DFT results

- cubic perovskite CsHgF$_3$, ε$_{biax}$ = -1.2% in the (111) plane: PET-OMat-S (machine-learned potential) volume 20 Å3/atom; vs measured: unstrained CsHgF3 (Pm-3m): volume = 19.09 Å³/atom (diffraction)
- wurtzite AlAs in P63mc, -2.4% uniaxial strain along [0001]: DFT (PBEsol) volume 23 Å3/atom; vs measured: unstrained AlAs (F-43m): volume = 22.67 Å³/atom (diffraction)
- SnSi$_4$C$_5$ in #44: DFT (PBEsol) m$_e$* 0.29 m₀
- CdSiF$_6$ in #148: PET-MAD-S 1.6 (machine-learned potential) bulk elastic modulus 27 GPa
- Ca$_6$S$_5$Se in #12, ε_[100] = -3%, uniaxial: DFT-LDA volume 22 Å3/atom
- Ba$_2$ZrPbO$_6$ in #225, ε_[111] = -0.5%, uniaxial: r2SCAN meta-GGA static dielectric constant 37
- HfTe in #187: DFT-LDA volume 22 Å3/atom
- NaFeO$_6$Br in #149: HSE06 hybrid DFT ρ 4.034 g/cc, mean nearest-neighbour distance 1.853 Å, length of lattice vector a 4.804 Å, c-axis lattice parameter 5.247 Å, mean bond length between the Br site and its 6 nearest neighbours 1.770 Å